hexagonal La2O3, +1.5% (10-10) biaxial strain, out-of-plane dimension fixed by PBEsol (remark: without LO-TO splitting) => top zone-centre optical mode 428 1/cm; vs experiment: unstrained La2O3 (P-3m1): highest zone-centre phonon 408 cm⁻¹ (single crystal, Raman spectroscopy)
CaSn2O3 (No. 129), with the lattice vectors of PbSn2O3 by rev-vdW-DF2 => mean nearest-neighbor separation 2.215 Å, average of the 4 shortest interatomic distances from the Ca site 2.183 Å
Au4NiAgSn6 (No. 156) by PET-OMat-S (machine-learned potential) => compression modulus 70 GPa
greenockite (CdS), -2.4% equibiaxial strain in (0001) by revTPSS => wavenumber of the lowest-lying optical phonon at the Brillouin zone centre (negative if imaginary) 36.18 1/cm
tetragonal PtS, +1.5% (001) biaxial strain, out-of-plane dimension fixed by GW (G₀W₀@PBE) => calculated minimum vertical band gap 1.359 eV; vs experiment: unstrained PtS (tetragonal, B17, P42/mmc): optical gap 0.8 eV (polycrystal)
Sn2GeSeTe2 (P3m1) by PBEsol => lattice parameter a 4.269 Å, c lattice constant 10.58 Å, density 6.410 g/cm^3, mean nearest-neighbor separation 2.941 Å
Ba3HfTi2O9 (No. 123), under +2.25% shear between [100] and [001] by PBEsol => mean nearest-neighbor separation 2.156 Å, shortest Ti–neighbor distance in the first coordination shell 1.951 Å, longest Ti bond length in the first coordination shell 2.030 Å
SnSi2C3 (No. 8), -1.5% equibiaxial strain in (001) by r²SCAN => CBM effective mass 0.31 m_0
HfNi5 (F-43m), at 10 GPa by PBE => lattice parameter a 6.573 Å, density 11.04 g/cm^3, mean nearest-neighbor separation 2.446 Å, avg. 1NN shell distance (Ni site) 2.496 Å; vs experiment: HfNi5 (fcc, F-43m) at ambient pressure: a = 6.69 Å
tausonite (SrTiO3) by SCAN => cell volume per atom 11.9 A^3/atom; vs experiment: volume 11.91 Å³/atom (diffraction)
ZnCuO2 (No. 99), with the lattice vectors of ZnSnO2 by PBEsol => calculated band-gap energy 0.00 eV
LaLuGeI2, sheet, -1.2% biaxial strain in its plane by PET-MAD-S 1.6+D3(BJ) (machine-learned potential) => elastic strain energy 2.238 meV atom⁻¹, mean normal membrane stress (tension positive) -0.976 N/m